First-principles data

Experimentally, LuNiSb (F-43m) at ambient pressure has a longitudinal speed of sound of 4.5 km/s (polycrystal, 295 K, ultrasonic pulse measurement) and a transverse speed of sound of 2.585 km/s (polycrystal, 295 K, ultrasonic pulse measurement).
Q: What does PBEsol give for half-Heusler LuNiSb (at 4 GPa)?
A: The Poisson's ratio ν_H in the Hill approximation is 0.252, the longitudinal sound velocity v_l (polycrystalline) is 4.654 km s⁻¹, the speed of sound (shear waves, polycrystal) is 2.679 km s⁻¹ and the Debye temperature from elastic constants is 331.7 K.

Q: What does LAK give for tetragonal Pd2PtSn (space group P4/mmm) (-4.5% biaxial strain in the (001) plane, other dimensions held)?
A: The Fermi velocity averaged over the Fermi surface is 2.564 10⁵ m/s, the E_strained − E_unstrained is 86.16 meV atom⁻¹ and the average in-plane stress (tensile positive) is -20.14 GPa.

Task: estimate the MACE-MPA-0 (machine-learned potential) result for Ga4GeSb2Te (space group I-42m).
Answer: G_Hill 23.49 GPa, Young's modulus (Voigt–Reuss–Hill average) 60.56 GPa, elastic constant C11 67.39 GPa, elastic constant C12 38.98 GPa, elastic constant C13 37.83 GPa and elastic constant C33 66.49 GPa

Task: estimate the PBEsol result for rhombohedral Ta2V3Ge (space group R-3m).
Answer: ρλ figure of merit for basal-plane transport 11.61 10⁻¹⁶ Ω m², bulk resistivity × MFP, c direction 11.66 10⁻¹⁶ Ω m², Poisson's ratio ν_H in the Hill approximation 0.327, longitudinal sound velocity v_l (polycrystalline) 5.316 km s⁻¹, speed of sound (shear waves, polycrystal) 2.697 km s⁻¹ and Debye temperature from elastic constants 367.9 K